First-principles data

Crystal, Space group, System, Functional, Remark, Mean atomic volume [A^3/atom], experimental value
C6H14N4O6, "P21/c, #14", -, rVV10, -, 8.5, "volume 8.95 Å³/atom (200 K, diffraction)"
SeS, "P1, #1", (001) in-plane biaxial strain of +2%, PET-MAD-S 1.6+D3(BJ) (machine-learned potential), doubtful: it relaxed to a cell whose proportions differ from the given one's by over 8%, 27.7, -
V6IrCo, I4/mmm, -, PET-OMat-S (machine-learned potential), -, 13.2, -
MgYCu2, "P63/mmc, #194", P = 20 GPa, SevenNet-0 (machine-learned potential), -, 15.8, -
ZnSi5, "Cmmm, #65", -, DFT (PBEsol), -, 14.5, -
TiGe3, "Cmcm, #63", -, r2SCAN+SOC, -, 16.8, -
Sr2PtCoSi2, P-4m2, -, DFT-LDA, -, 21.6, -
CsHgN3O6, "R3, #146", (0001) in-plane biaxial strain of -3%, hybrid DFT (HSE06), -, 15.5, -
RbHg2ScTe4, "I222, #23", -, DFT (r2SCAN), -, 40.0, -
HfZrB, "P2/m, #10", (001) in-plane biaxial strain of -0.8%, DFT (PBEsol), -, 16.0, -
MoCr3Al2C2, "P3m1, #156", -, TM, -, 11.4, -
D023 Pd3In, -, (110) in-plane biaxial strain of -1%, PET-OMAD-S (machine-learned potential), -, 15.5, -
CsRbV2N4, "F-43m, #216", (001) in-plane biaxial strain of -2.4%, DFT (r2SCAN), -, 17.5, -
In4BAs3Sb2, R3m, +1.5% biaxial strain in the (11-20) plane, DFT (r2SCAN), -, 28.3, -
Ti2Mo8AlNi, "P-1, #2", P = 6 GPa, DFT (PBEsol), -, 14.5, -
Zr6NiBi2, "P-62m, #189", -, DFT (PBEsol), -, 21.5, -
YHO2, "P21/m, #11", -, DFT (PBEsol), -, 10.8, -
Hg3MgTe4, R3m, -, DFT (r2SCAN), -, 35.1, -
Sc4GeAsTe2, P2/m, -, hybrid DFT (HSE06), -, 22.9, -
Sr2ScRuO6, P-1, -, SevenNet-0 (machine-learned potential), -, 13.1, -
CaSn2O5, "C2/c, #15", -, SevenNet-l3i5 (machine-learned potential), -, 14.6, -
Cu2HfSSe2, "C2/m, #12", uniaxial [010] strain of +2.4%, DFT (r2SCAN), -, 20.3, -
ordered Cd0.5Zn0.5O, "Pmmn, #59", -, DFT (PBEsol), -, 11.4, -
Ca3In2O5Se, P4/mmm, -, DFT (r2SCAN), -, 16.3, -